DFT results

Calculations on α-LiGaO$_2$ with PBE0 yield a volume of 9 Å³ per atom. In experiments on LiGaO2 (Pna21), the volume is 10.75 Å³/atom (diffraction). Calculations on Sc$_2$Al$_2$CO$_4$ (R3m) with r2SCAN+rVV10 yield a formation energy of -2.9 eV per atom. With HSE06, we obtain for KAg$_2$VS$_4$ (Pma2) a calculated least direct gap of 1.66 eV. With r2SCAN+U, we obtain for Li$_5$Fe$_3$F$_{12}$ (P1) a density of 3.53 g/cm³ and an energy above competing phases of 35 meV/atom. Calculations on EuTeS$_3$ (R3c) with r2SCAN+rVV10 yield a formation energy of -0.9 eV per atom. Calculations on MgGaSe$_2$Br (P$\bar{3}$m1) with DD-r2SCANH with spin-orbit coupling yield a calculated band gap of 2.2 eV. With r²SCAN, we obtain for KSiH$_3$ (R3m) a magnetic moment of 0.0 μB per atom. With r²SCAN, we obtain for Ti$_3$Co$_3$BeB$_2$ (P$\bar{6}$2m) a volume of 11 Å³ per atom. Calculations on AgBr$_2$ (P$\bar{3}$m1) with r2SCAN+rVV10 yield a density of 5.73 g/cm³, an energy above competing phases of 44 meV/atom, a cohesive energy of 2.30 eV/atom and a states at Fermi level of 0.80 per eV per atom. With r2SCAN+rVV10, we obtain for TlWF6 (R-3) a density of 6.84 g/cm³, an energy above competing phases of 1 meV/atom and a cohesive energy of 4.66 eV/atom. Calculations on ZrTiBi (I4/mmm) with PBE yield a formation energy of -0.3 eV per atom. Calculations on LiTh$_2$Co$_3$ (P6$_3$/mmc) with r²SCAN yield a largest atomic moment of 1.60 μB, a magnetisation of 0.00 T, a size of the spin polarisation at Fermi level of 0.0 % and a lead of parallel spins over the best other order of -7 meV per magnetic atom.